* delafossite CuO$_{2}$Sc (R$\bar{3}$m), Rh incorporated on the Cu sublattice, 1 out of 13: AK13 (remark: doubtful) net spin moment of the cell 0.005 μB, largest spin moment on one atom 0.001 μB
* AlCu$_{2}$(001) (I4$_{1}$/amd), t$_{film}$ = 5.6 Å: DFT (r2SCAN) work function 4.4 eV
* HgZn2SeTe2 (P3m1), As substituting for Se (next to 4 Zn), 1 in 6: hybrid DFT (HSE06) substitution energy 2.1 eV
* MgZnSe2 (P3m1), neutral Zn vacancy (site 2 of 3), 36-atom cell: DFT (PBEsol) (remark: doubtful) net spin moment of the cell 0.147 μB, largest spin moment on one atom 0.037 μB
* AgCsPSe$_{3}$ (P2$_{1}$/c), Sb incorporated on the P sublattice, 1 out of 4: DFT (r2SCAN) computed widest gap near the Fermi level 1.530 eV, computed gap between filled and empty levels 1.530 eV; vs experimental value: undoped AgCsPSe3 (P21/c): band gap = 2.55 eV (powder, 295 K, diffuse reflectance)
* CaNi$_{3}$ (R$\bar{3}$m): DFT (PBEsol) energy of formation -0.2 eV/atom
* wurtzite TeZn (P6$_{3}$mc): hybrid DFT (HSE06) computed widest gap near the Fermi level 2.244 eV, computed gap between filled and empty levels 2.244 eV; vs experimental value: TeZn (P63mc): band gap = 2.3 eV (nanostructure, micro-photoluminescence of single nanowires at room temperature)
* Al$_{5}$W (C2/c), Mo incorporated on the W sublattice, 1 out of 6: hybrid DFT (HSE06) density of states within about 0.4 eV of the Fermi level 0.221 states/eV per atom
* Na$_{2}$SnTe$_{4}$Zn (I$\bar{4}$), In incorporated on the Zn sublattice, 1 out of 4: DFT (r2SCAN) lattice constant a 7.224 Å, lattice constant c 11.28 Å, mean distance from the doped site to its 4 nearest neighbours 2.807 Å, change in volume per atom 2.510 %
* Zn2SiO5 (Imm2): DD-PBE0 computed widest gap near the Fermi level 6.437 eV, computed gap between filled and empty levels 6.437 eV
* AsBaPt$_{2}$ (I$\bar{4}$2d): hybrid DFT (HSE06) density of states within about 0.2 eV of the Fermi level 0.170 states/eV per atom
* CoC$_{4}$N$_{2}$H$_{4}$Cl$_{2}$, As incorporated on the C sublattice in a sheet, 1 out of 8: r²SCAN+rVV10 (remark: doubtful) electron affinity 4.9 eV